Calculated properties

tetragonal lithium indium oxide (P4/mmm, No. 123), under an applied pressure of 10 GPa
functional: DFT (LDA)
computed bandgap energy: 0.00 eV
measured: LiInO2 (I41/amd): optical gap 4.0 eV (from a Tauc plot, at an unstated temperature, by diffuse reflectance, on a powder)